- hexagonal Y10Ge3Sb3 (P-62m, No. 189): r2SCAN meta-GGA G-modulus 47.0 GPa, Young's modulus E 116 GPa, Poisson's ratio 0.23, theoretical density 5.78 g/cm3, bulk modulus B 71.0 GPa, universal anisotropy index (5G_V/G_R + K_V/K_R − 6) 0.06
- orthorhombic La2YCuS5 (Pnma, No. 62): r2SCAN meta-GGA G-modulus 38.5 GPa, Young's modulus E 99.8 GPa, Poisson's ratio 0.30, theoretical density 4.89 g/cm3, bulk modulus B 80.7 GPa, universal anisotropy index (5G_V/G_R + K_V/K_R − 6) 0.17
- orthorhombic SnTe (Pnma, No. 62): r2SCAN+rVV10 G-modulus 15.6 GPa, Young's modulus E 38.9 GPa, Poisson's ratio 0.25, theoretical density 6.35 g/cm3, bulk modulus B 24.5 GPa, universal anisotropy index (5G_V/G_R + K_V/K_R − 6) 2.5 [measured: SnTe (Fm-3m): shear modulus 20.8 GPa (isotropic average of measured elastic constants), Young's modulus 51.2 GPa (ultrasonic pulse echo), Poisson's ratio 0.267 (isotropic average of measured elastic constants); SnTe (NaCl type, Fm-3m): bulk modulus 42 GPa (mean cation polyhedral modulus, equals crystal's by symmetry); SnTe (cubic, Fm-3m): density 6.5 g/cm³ (298 K)]
- AlW4Se8 (F-43m): r2SCAN meta-GGA G-modulus 52.9 GPa, Young's modulus E 133 GPa, Poisson's ratio 0.26, theoretical density 8.63 g/cm3, bulk modulus B 91.3 GPa, universal anisotropy index (5G_V/G_R + K_V/K_R − 6) 0.12
- orthorhombic HfNb8B12 (Immm, No. 71): r2SCAN meta-GGA G-modulus 219 GPa, Young's modulus E 521 GPa, Poisson's ratio 0.19, theoretical density 7.88 g/cm3, bulk modulus B 278 GPa, universal anisotropy index (5G_V/G_R + K_V/K_R − 6) 0.11
- orthorhombic SrAg5Zn2 (Immm, No. 71): r2SCAN meta-GGA G-modulus 19.1 GPa, Young's modulus E 52.5 GPa, Poisson's ratio 0.37, theoretical density 7.81 g/cm3, bulk modulus B 66.2 GPa, universal anisotropy index (5G_V/G_R + K_V/K_R − 6) 0.86
- Sc4Pt2CuZn (R-3m): r2SCAN meta-GGA G-modulus 46.3 GPa, Young's modulus E 123 GPa, Poisson's ratio 0.33, theoretical density 8.23 g/cm3, bulk modulus B 120 GPa, universal anisotropy index (5G_V/G_R + K_V/K_R − 6) 0.32
- Ca4RhCu3 (Pmm2): r2SCAN meta-GGA G-modulus 21.3 GPa, Young's modulus E 54.9 GPa, Poisson's ratio 0.29, theoretical density 4.06 g/cm3, bulk modulus B 43.0 GPa, universal anisotropy index (5G_V/G_R + K_V/K_R − 6) 0.23
- tetragonal Cr2MnPd9 (P4/mmm, No. 123): r2SCAN meta-GGA G-modulus 56.5 GPa, Young's modulus E 152 GPa, Poisson's ratio 0.35, theoretical density 10.5 g/cm3, bulk modulus B 168 GPa, universal anisotropy index (5G_V/G_R + K_V/K_R − 6) 1.4
- orthorhombic Ag4Al3 (Immm, No. 71): r2SCAN meta-GGA G-modulus 37.9 GPa, Young's modulus E 102 GPa, Poisson's ratio 0.34, theoretical density 7.44 g/cm3, bulk modulus B 106 GPa, universal anisotropy index (5G_V/G_R + K_V/K_R − 6) 1.2
- monoclinic BaAgF4 (C2/c, No. 15): r2SCAN meta-GGA G-modulus 13.4 GPa, Young's modulus E 35.2 GPa, Poisson's ratio 0.31, theoretical density 5.45 g/cm3, bulk modulus B 24.2 GPa, universal anisotropy index (5G_V/G_R + K_V/K_R − 6) 5.0
- La3Pd4Zn2 (C2/m): r2SCAN meta-GGA G-modulus 15.0 GPa, Young's modulus E 42.3 GPa, Poisson's ratio 0.41, theoretical density 8.10 g/cm3, bulk modulus B 69.8 GPa, universal anisotropy index (5G_V/G_R + K_V/K_R − 6) 0.95
- tetragonal AcNbO4 (I4_1/a, No. 88): r2SCAN meta-GGA G-modulus 36.2 GPa, Young's modulus E 97.8 GPa, Poisson's ratio 0.35, theoretical density 6.94 g/cm3, bulk modulus B 109 GPa, universal anisotropy index (5G_V/G_R + K_V/K_R − 6) 2.3
- rhombohedral SrIr2CuGa4 (R-3m, No. 166): r2SCAN meta-GGA G-modulus 32.9 GPa, Young's modulus E 87.7 GPa, Poisson's ratio 0.34, theoretical density 9.42 g/cm3, bulk modulus B 81.7 GPa, universal anisotropy index (5G_V/G_R + K_V/K_R − 6) 4.7
- cubic Y2ZnS4 (Fd-3m, No. 227): r2SCAN meta-GGA G-modulus 32.1 GPa, Young's modulus E 83.9 GPa, Poisson's ratio 0.31, theoretical density 3.73 g/cm3, bulk modulus B 71.8 GPa, universal anisotropy index (5G_V/G_R + K_V/K_R − 6) 0.12
- alpha-MnTe: r2SCAN meta-GGA G-modulus 25.0 GPa, Young's modulus E 65.0 GPa, Poisson's ratio 0.30, theoretical density 6.19 g/cm3, bulk modulus B 54.1 GPa, universal anisotropy index (5G_V/G_R + K_V/K_R − 6) 0.03 [measured: density 6 g/cm³ (hexagonal, 298 K), bulk modulus 54 GPa; MnTe (F-43m): Young's modulus 34 GPa (film, nanoindentation on the)]
- InAsF6 (R-3): r2SCAN meta-GGA G-modulus 6.9 GPa, Young's modulus E 18.6 GPa, Poisson's ratio 0.34, theoretical density 4.17 g/cm3, bulk modulus B 19.6 GPa, universal anisotropy index (5G_V/G_R + K_V/K_R − 6) 1.9
- hexagonal HfTaCAs (P6_3mc, No. 186): r2SCAN meta-GGA G-modulus 139 GPa, Young's modulus E 340 GPa, Poisson's ratio 0.23, theoretical density 12.5 g/cm3, bulk modulus B 207 GPa, universal anisotropy index (5G_V/G_R + K_V/K_R − 6) 0.25
- cubic Cu4MnCl6F (F-43m, No. 216): r2SCAN+U G-modulus 8.7 GPa, Young's modulus E 24.6 GPa, Poisson's ratio 0.41, theoretical density 3.35 g/cm3, bulk modulus B 44.8 GPa, universal anisotropy index (5G_V/G_R + K_V/K_R − 6) 2.2
- rhombohedral CuInF6 (R-3, No. 148): r2SCAN meta-GGA G-modulus 33.3 GPa, Young's modulus E 77.4 GPa, Poisson's ratio 0.16, theoretical density 4.87 g/cm3, bulk modulus B 34.1 GPa, universal anisotropy index (5G_V/G_R + K_V/K_R − 6) 3.3
- bixbyite Tm2O3: r2SCAN meta-GGA G-modulus 75.0 GPa, Young's modulus E 196 GPa, Poisson's ratio 0.30, theoretical density 9.15 g/cm3, bulk modulus B 166 GPa, universal anisotropy index (5G_V/G_R + K_V/K_R − 6) 0.10 [measured: shear modulus 62.91 GPa (Mn2O3 type, polycrystal, 293 K, 96% dense, resonance), Young's modulus 185 GPa (polycrystal, compiled measured moduli), Poisson's ratio 0.292 (Mn2O3 type, polycrystal, 293 K, 96% dense, resonance), density 8.9 g/cm³, bulk modulus 129.37 GPa (Mn2O3 type, polycrystal, 293 K, isothermal, 96% dense, resonance)]
- tetragonal Y4RuIr3 (P4/mmm, No. 123): r2SCAN meta-GGA G-modulus 48.2 GPa, Young's modulus E 129 GPa, Poisson's ratio 0.34, theoretical density 10.8 g/cm3, bulk modulus B 135 GPa, universal anisotropy index (5G_V/G_R + K_V/K_R − 6) 0.35
- orthorhombic VMn3Ru4 (Pmmm, No. 47): r2SCAN meta-GGA G-modulus 113 GPa, Young's modulus E 289 GPa, Poisson's ratio 0.28, theoretical density 9.57 g/cm3, bulk modulus B 216 GPa, universal anisotropy index (5G_V/G_R + K_V/K_R − 6) 0.40
- fully lithiated graphite (LiC6): r2SCAN meta-GGA G-modulus 126 GPa, Young's modulus E 299 GPa, Poisson's ratio 0.19, theoretical density 2.22 g/cm3, bulk modulus B 65.8 GPa, universal anisotropy index (5G_V/G_R + K_V/K_R − 6) 26